First-principles data

1. orthorhombic IrSBr (space group Pmmn): r2SCAN+D3(BJ) V/N 22.0 Å³/atom
2. monoclinic copper gallium telluride (space group Pm), biaxially strained by -0.8% in the (001) plane: r2SCAN+D3(BJ) V/N 25.8 Å³/atom
3. monoclinic SnK₂I₆ (space group P2₁/c): PET-OMat-S (machine-learned potential) V/N 45.1 Å³/atom
4. tetragonal SnAlTa₄ (space group I422): MS1 V/N 18.0 Å³/atom
5. tetragonal Mo₃Ti₂Ta (space group I4/mmm): HSE V/N 15.9 Å³/atom
6. Se (space group R-3m), at 8 GPa: PET-OMat-S+D3(BJ) (machine-learned potential) V/N 20.3 Å³/atom; vs measured: Se (P21/c) at ambient pressure: volume = 30.13 Å³/atom (diffraction)
7. monoclinic Zn₄TeSSe₂ (space group Pm), Pm-ordered, unlike-pair fraction 46%: Stillinger-Weber (force field) V/N 23.6 Å³/atom
8. monoclinic CaOF (space group C2/m): r2SCAN+rVV10 V/N 12.9 Å³/atom
9. Zr3TiO8 (space group P-43m), +1.2% biaxial strain in the (001) plane: r²SCAN V/N 11.1 Å³/atom
10. monoclinic Ni₆PtPd₃ (space group Pm), Pm-ordered, unlike-pair fraction 18%: PET-OMat-S (machine-learned potential) V/N 12.8 Å³/atom
11. ScMnPt4 (space group F-43m): r²SCAN V/N 17.1 Å³/atom
12. IrO2 (space group Pa-3): PET-MAD-S 1.6 (machine-learned potential) V/N 9.7 Å³/atom; vs measured: IrO2 (P42/mnm): volume = 10.68 Å³/atom (diffraction)
13. V2NiAl2B2 (space group Cmmm), -3% biaxial strain in the (001) plane: MACE-MPA-0 (machine-learned potential) V/N 10.5 Å³/atom
14. L12 Pd₃Fe: GGA-PBEsol V/N 14.1 Å³/atom
15. 1T''-vanadium ditelluride, biaxially strained by +1% in the (010) plane: rev-vdW-DF2 V/N 24.6 Å³/atom
16. tetragonal RuTiBa₂O₆ (space group I4/mmm): r²SCAN V/N 12.8 Å³/atom
17. orthorhombic MoTiAs₂ (space group Pmc2₁), +2% uniaxial deformation along [001]: PET-OMat-S (machine-learned potential) V/N 17.0 Å³/atom
18. NbIrCoAl (space group P42/mmc): r²SCAN V/N 14.4 Å³/atom
19. Hf2TiVO8 (space group Pmmn): GGA-PBEsol V/N 11.2 Å³/atom
20. tetragonal BeCaSe₂ (space group I4̄2d): BEEF-vdW V/N 22.9 Å³/atom
21. orthorhombic Li₂Au (space group Pnma): r²SCAN (remark: doubtful) V/N 15.0 Å³/atom
22. cubic RuNbLiGe (space group F4̄3m): r²SCAN V/N 14.1 Å³/atom
23. Ag2PbSnO4 (space group P-6m2): PET-OMat-S (machine-learned potential) V/N 17.4 Å³/atom
24. tetragonal Zn₂Au₂Sr (space group P4/nmm): N12 V/N 21.1 Å³/atom